Simulation summary

compound, symmetry, case, functional, volume [Å^3/atom], lab value
N7 Nb6 Ta1, P-6m2, -, DFT-PBE, 10.9, -
ordered Cd0.5Zn0.5O, P3m1, -, DFT-PBEsol, 13.9, -
FePt2Ni, P4/mmm, at 1.5 GPa, DFT-PBE, 13.7, -
AgPb3, I4/mmm, +1.5% biaxial strain in the (100) plane, EAM (force field), 26.9, -
Al3 P1 Sb2, I-4m2, -, DFT (r2SCAN), 26.2, -
Al1 Be1, P-6m2, -, SevenNet-0 (machine-learned potential), 12.7, -
Ba1 Mn1 Sb2, I4/mmm, -1% biaxial strain in the (001) plane, DFT-PBE, 30.2, unstrained Ba1 Mn1 Sb2 (I4/mmm): volume = 31.22 Å³/atom (diffraction)
Co1 Ge2 Pd1 Pt2 Si2, I4mm, +0.5% biaxial strain in the (001) plane, revPBE, 15.1, -
Al2 Ga1 In9 Se9 Te3, P31m, -1% biaxial strain in the (0001) plane, PBE+D3(BJ), 29.4, -
O6 Si2 Ti1, C222, -0.75% biaxial strain in the (100) plane, rigid-ion Morse (force field), 15.4, -
W4GaAlC2, P-6m2, -0.5% uniaxial strain along [0001], DFT-PBEsol, 13.1, -
MnTi2SnO6, R3, -, SevenNet-0 (machine-learned potential), 12.2, -